Calculated properties

Compound; Space group; System; Functional; Remark; Result; lab value
Ba3MnSb2O6; P-3m1; -; LDA; -; magnetic moment 0.37 μB/atom; -
paraelectric BaAl2O4; -; (0001) plane strained biaxially by +2.4%; MACE-MPA-0 (machine-learned potential); -; atomic volume 16.1 A^3/atom; unstrained BaAl2O4 (P6322): volume 14.88 Å³/atom (diffraction)
Li2WF6; P-31m; 33% unlike-species pairs, P-31m ordering; PET-MAD-S 1.6 (machine-learned potential); -; formation enthalpy -2.28 eV/atom; -
Sc3CoGa3Ge2; P-62m; -; LDA; -; electronic DOS in a window of about ±0.2 eV centered on the Fermi energy 0.318 states/eV per atom; -
perovskite MgGeO3; -; -; rigid-ion Morse (force field); doubtful: it includes the strain energy of another functional's geometry; ΔE (vs. P4mm phase) -333.0 meV atom⁻¹; -
In5GaN5As; Cm; +1% biaxial strain in the (001) plane; r2SCAN; -; calculated band gap 0.00 eV; -
WMo2Al8; C2/m; -; PBEsol; -; atomic volume 14.8 A^3/atom; -
Fe2Pt3Ni2; Cm; -; optPBE-vdW; -; magnetic moment 1.13 μB/atom; -
Cs2NiTeO6; P-3m1; 4 GPa; SG4; -; atomic volume 16.5 A^3/atom; -
YGe2; C2/m; -; LDA; -; atomic volume 20.8 A^3/atom; -
In4BNAs4; R3m; -; PBEsol; -; formation enthalpy 0.16 eV/atom; -
Cs2HfO3; P21/c; -; DD-RSH-CAM; -; calculated band gap 6.36 eV; -
titanite-type CaGe2O5; C2/c; at 12 GPa; HSE06; -; calculated band gap 5.32 eV; -
YGa3; Pm-3m; (001) plane strained biaxially by -2%; LDA; -; "electronic DOS in a window of about ±0.2 eV centered on the Fermi energy 0.400 states/eV per atom; avg. Fermi velocity v_F 7.270 10⁵ m/s; strain energy 9.183 meV atom⁻¹; average in-plane normal stress (+ tensile, − compressive) -3.980 GPa"; -
MgTiIrGa; F-43m; -; SCAN; doubtful; m_e* 1.33 mₑ; -
C6H11NO5; P1; uniaxially strained by +0.5% along [010]; rVV10; -; atomic volume 8.1 A^3/atom; unstrained C6H11NO5 (P1): volume 8.15 Å³/atom (150 K, diffraction)
Y2MnS4; Cmc21; ferromagnetic (001) planes stacked antiferromagnetically; r2SCAN; doubtful: it includes the strain energy of another functional's geometry; energy referenced to the solution from a ferromagnetic initial guess 4.08 meV per Mn atom; -
CaInI3; P21/m; -; HSE06; -; m_e* 0.61 mₑ; -
Rb3KZn2Pb2; Pm; -1.5% biaxial strain in the (001) plane; vdW-DF3-opt2; doubtful: the gap is so narrow that the bands may be crossed or inverted; calculated band gap 0.13 eV; -
IrNiCuAl2; P3m1; 3 GPa; PBEsol; -; calculated band gap 0.00 eV; -
SrMg2Ag4; I4/mmm; -; vdW-DF3-opt2; doubtful: it includes the strain energy of another functional's geometry; formation enthalpy -0.27 eV/atom; -
CdTl4P4Se; R3m; uniaxially strained by +3.6% along [1-100]; r2SCAN; -; "unit-cell parameter a 4.385 Å; c-axis lattice parameter 52.33 Å; ρ 6.639 g/cm^3; average nearest-neighbor distance 2.612 Å; min. Cd–1NN distance 2.534 Å; maximum distance from Cd to its first-shell neighbors 2.703 Å"; -
PdAg2Se; Cmcm; -2.25% biaxial strain in (001), no Poisson relaxation; r2SCAN; -; calculated band gap 0.00 eV; -
In3AsS3; Cm; -; G0W0+BSE; -; 50th-percentile optical transition energy 4.675 eV; -
AuNa2AsS4; Pmn21; -; PBEsol; -; m_e* 0.87 mₑ; -
C6H6Cl6FeO9Ru2; P-1; at 0.5 GPa; HSE06; -; magnetic moment 0.13 μB/atom; -
W2Si3C5; Imm2; uniaxially strained by +3% along [010]; HSE06; doubtful: the cells may differ in a second way, such as a distortion that only some of them made, so their differences needn't come from the stated change; electronic DOS in a window of about ±0.2 eV centered on the Fermi energy 0.204 states/eV per atom; -
RbKTe5; Cm; -; r2SCAN; -; "aggregate shear-wave velocity V_S 1.290 km s⁻¹; elastic-constant Debye temperature T_D 126.1 K"; -
ZnIn2SnSb4; Fmm2; -; PBEsol; -; atomic volume 32.9 A^3/atom; -
CaV2Se4; Pnma; -; PBEsol; -; atomic volume 20.2 A^3/atom; -
SrCaMgH6; P3m1; -; r2SCAN; -; atomic volume 11.2 A^3/atom; -
NbW5Mo6; Immm; -; PET-OMat-S (machine-learned potential); -; "Hill-averaged shear modulus G_H 124.4 GPa; Young's modulus (Voigt–Reuss–Hill average) 322.5 GPa; ν_H 0.296; polycrystalline longitudinal elastic wave velocity v_l 5.615 km s⁻¹; aggregate shear-wave velocity V_S 3.022 km s⁻¹; elastic-constant Debye temperature T_D 397.5 K"; -